Calculated properties

formula  symmetry  case  functional  remark  result  measured
ordered TiTaSi1.5Ge0.5  No. 6  -  PET-MAD-S 1.6 (machine-learned potential)  -  G_Hill 74.90 GPa; Young's modulus (Voigt–Reuss–Hill average) 192.1 GPa; Poisson's ratio νH in the Hill approximation 0.282; polycrystalline longitudinal sound velocity 5.518 km/s; transverse acoustic velocity vT in polycrystalline form 3.038 km/s; Debye temperature from elastic constants 402.5 K  -
zinc blende AlN  -  -  r2SCAN meta-GGA  -  lattice parameter along the a axis 4.370 Å; D_calc 3.263 g/cm3; average nearest-neighbor distance 1.892 Å; average distance between Al and its 4 nearest neighbours 1.892 Å  a = 4.38 Å (zincblende, 298 K); AlN (P63mc): density 3.3 g/cm³ (ceramic, AlN > 97%)
TaSe2  -  free-standing 2D crystal, two layers, turned 180°, Se over a hollow  PBE+D3(BJ)  -  density of electronic states g(E) within roughly 0.2 eV on either side of the Fermi level 0.781 states/eV per atom; bilayer E_bind per unit area 0.576 J/m^2  -
Mg3In3Ge2  No. 6  -  PET-MAD-S 1.6 (machine-learned potential)  -  G_Hill 14.07 GPa; Young's modulus (Voigt–Reuss–Hill average) 38.06 GPa; highest Gamma-point phonon wavenumber of the calculated cell 249.7 1/cm  -
ordered W0.5Mo0.5Se2  No. 187  -  DFT (PBE)  -  directional harmonic mean hole mass ⟨1/mh*⟩⁻¹ 0.867 mₑ  -
ZrS2  -  free-standing 2D crystal, two layers, turned 180°, S over S  DFT-LDA  -  conduction band minimum below the vacuum level 5.92 eV  -
CsRbSe  No. 129  1 + 1 superlattice  revPBE+D3(BJ)  -  electron effective mass 0.47 mₑ  -
ordered CdSe0.5Te0.5  No. 115  -  PBE+D3(BJ)  -  electron effective mass 0.05 mₑ  -
RbAgY2F8  No. 11  2 + 2 superlattice  SevenNet-l3i5+D3(BJ) (machine-learned potential)  -  heat of formation -3.43 eV/atom  -
AgIn  C2/m  -  DFT (PBE)  doubtful: it includes the strain energy of another functional's geometry  heat of formation 0.05 eV/atom  -
K2PtC2  No. 164  -  r2SCAN meta-GGA  -  D_calc 4.155 g/cm3; average nearest-neighbor distance 2.105 Å; lattice parameter along the a axis 5.137 Å; lattice parameter c 5.198 Å; average distance between K and its 9 nearest neighbours 3.258 Å  a = 5.123 Å (298 K, neutron powder diffraction)
BiSbSe2Te  -  sheet, two layers, parallel, Se over Bi  r²SCAN+rVV10  -  VBM depth below vacuum 5.71 eV  -
TiCoPtAl  No. 47  -  r2SCAN meta-GGA  -  lattice parameter along the a axis 3.516 Å; b-axis lattice constant 3.863 Å; lattice parameter c 4.030 Å; D_calc 9.977 g/cm3; average nearest-neighbor distance 2.612 Å; average distance between Ti and its 12 nearest neighbours 2.692 Å  -
CdCl2  -  sheet, two layers, parallel, Cl over Cl  DFT-LDA  -  conduction band minimum below the vacuum level 4.27 eV  -
HfWO4  P21  -  DFT (PBE)  -  heat of formation -2.52 eV/atom  -
ordered RbLiSe0.5S0.5  No. 99  1 + 1 superlattice  HSE06@PBE  -  calculated energy gap 3.50 eV  -